Simulation summary

| compound | symmetry | system | functional | mean atomic volume [Å³/atom] | expt. |
|---|---|---|---|---|---|
| Sn2Hf2SeS7 | P1 | biaxial ε_∥ = +0.5%, (001) plane | PBEsol | 20.3 | - |
| Cd2SSe | P-4m2 | - | Stillinger-Weber (force field) | 26.2 | - |
| MoTaCN | P3m1 | - | PET-OMAD-S (machine-learned potential) | 10.5 | - |
| AlInN2 | P3m1 | - | PBEsol | 12.8 | - |
| CoInTeSe | P3m1 | - | LDA | 21.1 | - |
| Ge2SiN4 | P21/m | biaxial ε_∥ = -2.4%, (010) plane | PBE | 11.7 | - |
| Ge5Si9 | C2 | biaxial ε_∥ = +1.6%, (001) plane | MACE-MPA-0 (machine-learned potential) | 21.8 | - |
| PtSnS4 | P2/m | - | PBE+D3(BJ) | 20.0 | - |
| Zn3MgO4 | P3m1 | under uniaxial strain of -1% in the [0001] direction | PBEsol | 11.8 | - |
| In3GaSb4 | R3m | - | r2SCAN | 33.6 | - |
| InGaSe2 | R3m | - | r2SCAN+D3(BJ) | 26.9 | - |
| lithium metatitanate (Li2TiO3) | C2/c | - | rigid-ion Morse (force field) | 8.9 | - |
| lithium tantalate (LiTaO3) | P4/mbm | - | CHGNet 0.3.0 (machine-learned potential) | 11.7 | LiTaO3 (R3c): volume = 10.57 Å³/atom (293 K, diffraction) |
| hexagonal tungsten carbide | - | - | PBE | 10.5 | volume = 10.38 Å³/atom (diffraction) |
| Ga4P3As | Amm2 | at 1.5 GPa | PET-OMat-S (machine-learned potential) | 21.1 | - |
| Al8Mo3 | C2/m | under uniaxial strain of -1% in the [010] direction | PBEsol | 14.8 | - |
| zirconium diselenide (ZrSe2) | P21/c | - | optB88-vdW | 23.7 | - |
| La3Sc2P5 | C2/m | at 6 GPa | PET-OMAD-S (machine-learned potential) | 21.7 | - |
| B2 YMg | - | initialized in the CsCl-type phase | r2SCAN | 27.8 | volume = 27.37 Å³/atom (diffraction) |
| AgY6Ca | P-6m2 | - | r2SCAN | 31.2 | - |
| TiNi4GeO8 | F-43m | biaxial ε_∥ = +2.25%, (111) plane | rigid-ion Morse (force field) | 10.7 | - |
| Ru9Nb2Ta | P-3m1 | biaxial ε_∥ = -1.6%, (10-10) plane | PBEsol | 14.0 | - |
| TaWSe4 | P-6m2 | - | rev-vdW-DF2 | 21.7 | - |
| AlNiCo | P3m1 | biaxial ε_∥ = -1.5%, (10-10) plane | EAM (force field) | 11.5 | - |